{"formula": "trigonal Co₇Pd₄Ni₃", "sg": "No. 156", "case": "substitutional Pt impurity at the Pd site (site 4 of 4), 8.33% Pt doping", "xc": "GGA-PBEsol", "density of states within about 0.4 eV of the Fermi level [states/eV per atom]": 1.156, "spin polarisation near the Fermi level [%]": -55.91, "largest spin moment on one atom [μB]": 1.834}
{"formula": "cubic Ba₂SnBiO₆", "sg": "No. 225", "case": "substitutional Zr impurity at the Sn site, substitution level 1/4", "xc": "r2SCAN-L", "density of states within about 0.4 eV of the Fermi level [states/eV per atom]": 0.152}
{"formula": "tetragonal NaAg₂Cl₃ (100)", "sg": "No. 139", "case": "film 9.7 angstroms in thickness", "xc": "r²SCAN", "ionization potential [eV]": 5.55}
{"formula": "davemaoite (calcium metasilicate)", "sg": "No. 221", "case": "substitutional Pd impurity at the Si site, 12.5% Pd doping", "xc": "HSE06", "computed widest gap near the Fermi level [eV]": 3.123, "computed gap between filled and empty levels [eV]": 2.998}
{"formula": "tetragonal Mg₉In₂Al", "sg": "No. 123", "case": "neutral antisite Al on the In sublattice, 48-atom host supercell", "xc": "v2-sregTM", "density of states within about 0.4 eV of the Fermi level [states/eV per atom]": 0.407}
{"formula": "orthorhombic LiRaAgAs₂", "sg": "No. 22", "xc": "LAK", "computed band gap [eV]": 0.00}
{"formula": "silver aluminate", "case": "thin (100)-oriented layer, thickness of about 11 Å, with substitution of the outermost Ag by Cu", "xc": "HSE06", "computed band gap [eV]": 1.49}
{"formula": "tetragonal V₄W₃Cr (110)", "sg": "No. 123", "case": "film 6.4 angstroms in thickness", "xc": "r²SCAN", "surface energy [J/m2]": 3.19}
{"formula": "rhombohedral Ba₃Y₄O₉", "sg": "No. 146", "case": "substitutional Ta impurity at the Y site (site 4 of 4), 25% Ta doping", "experiment": "undoped Ba3Y4O9 (R3): band gap = 5.59 eV (powder, diffuse reflectance)", "xc": "HSE06", "computed widest gap near the Fermi level [eV]": 4.127, "computed gap between filled and empty levels [eV]": 0.208}
{"formula": "monoclinic Ti₄Zr₂C₅", "sg": "No. 12", "xc": "optB88-vdW", "density of states within about 0.4 eV of the Fermi level [states/eV per atom]": 0.481}
{"formula": "tetragonal Ti₃Ir₂Pd", "sg": "No. 123", "case": "neutral antisite Ti on the Pd sublattice, supercell size: 24 atoms, reference: pure elements", "xc": "GGA-PBEsol", "formation energy [eV]": 1.41}
{"formula": "hexagonal vanadium diboride", "case": "substitutional Br impurity at the B site, substitution level 1/16", "xc": "WC", "remark": "doubtful: it includes the strain energy of another functional's geometry", "substitution energy [eV]": 9.59}
{"formula": "MoPt3Pd3", "sg": "P63/m", "case": "(0001) surface, 4.5 Å film", "xc": "r2SCAN+rVV10", "work function [eV]": 5.33}
{"formula": "purple plague (AuAl₂)", "experiment": "a = 6 Å (fluorite, 298 K)", "xc": "r²SCAN", "lattice constant a [Å]": 6.006}
{"formula": "tetragonal TiIrCoAl", "sg": "No. 99", "xc": "r²SCAN", "formation energy [eV/atom]": -0.73}
{"formula": "orthorhombic LaRhSn₂", "sg": "No. 63", "xc": "HSE12", "computed band gap [eV]": 0.00}
{"formula": "hexagonal ZrNbAlC (11-20)", "sg": "No. 187", "case": "film 7.9 angstroms in thickness", "xc": "SOGGA", "density of states within about 0.2 eV of the Fermi level [states/eV per atom]": 0.576}
{"formula": "trigonal Nb₂W₂S₅Te₃", "sg": "No. 156", "case": "neutral antisite Te on the S sublattice (site 5 of 5), 36-atom host supercell", "xc": "r2SCAN+D3(BJ)", "density of states within about 0.4 eV of the Fermi level [states/eV per atom]": 0.435}
{"formula": "monoclinic TiV₄Cr", "sg": "No. 12", "xc": "GGA-PBEsol", "bulk modulus [GPa]": 185}
{"formula": "Zr5In", "sg": "Cmmm", "case": "(100) surface, 6.6 Å film", "xc": "r²SCAN", "mean distance to the nearest neighbour [Å]": 3.058, "distance between the film's outermost nuclei [Å]": 4.488, "shortest distance between two atoms [Å]": 3.028}
{"formula": "orthorhombic InBPAs", "sg": "No. 25", "case": "neutral antisite P on the As sublattice, supercell size: 32 atoms, reference: pure elements", "xc": "GGA-PBEsol", "formation energy [eV]": -0.32}
{"formula": "trigonal HfZrNb₂N₄", "sg": "No. 156", "xc": "HSE06", "computed band gap [eV]": 0.00}
{"formula": "cubic EuHg (110)", "sg": "No. 221", "case": "film 10.7 angstroms in thickness", "xc": "HSE06", "work function [eV]": 2.99}
{"formula": "hexagonal Zr₂TiAl₃", "sg": "No. 194", "xc": "GGA-PBEsol", "lowest optical phonon at the zone centre (negative if imaginary) [cm⁻¹]": 94.78}
{"formula": "PdTeI", "sg": "P42/mmc", "case": "Co substituting for Pd, 1 in 8", "xc": "optB86b-vdW", "density of states within about 0.4 eV of the Fermi level [states/eV per atom]": 0.330}
{"formula": "trigonal Ca₂PbI₆", "sg": "No. 162", "xc": "rVV10", "computed band gap [eV]": 3.08}
{"formula": "BaCa4Zn", "sg": "P4/mmm", "case": "(110) surface, 10.8 Å film", "xc": "r2SCAN+SOC", "work function [eV]": 2.65}
{"formula": "cubic ZrAgZn₂ (110)", "sg": "No. 225", "case": "film 9.0 angstroms in thickness", "xc": "GGA-PBEsol", "surface energy [J/m2]": 1.47}
{"formula": "orthorhombic Hf₂Zr₃Rh₃", "sg": "No. 71", "xc": "MGGAC", "density of states within about 0.2 eV of the Fermi level [states/eV per atom]": 0.872}
{"formula": "tetragonal Hf₂Sn (001)", "sg": "No. 139", "case": "film 14.4 angstroms in thickness", "xc": "GGA-PBEsol", "computed band gap [eV]": 0.00}
{"formula": "trigonal InGaAsSb", "sg": "No. 156", "case": "substitutional Cd impurity at the In site, substitution level 1/9", "xc": "SCAN+rVV10", "remark": "doubtful: it includes the strain energy of another functional's geometry", "substitution energy [eV]": 0.54}
{"formula": "tetragonal Ru₂CoAl₂", "sg": "No. 139", "xc": "LDA", "volume [Å³/atom]": 12.7}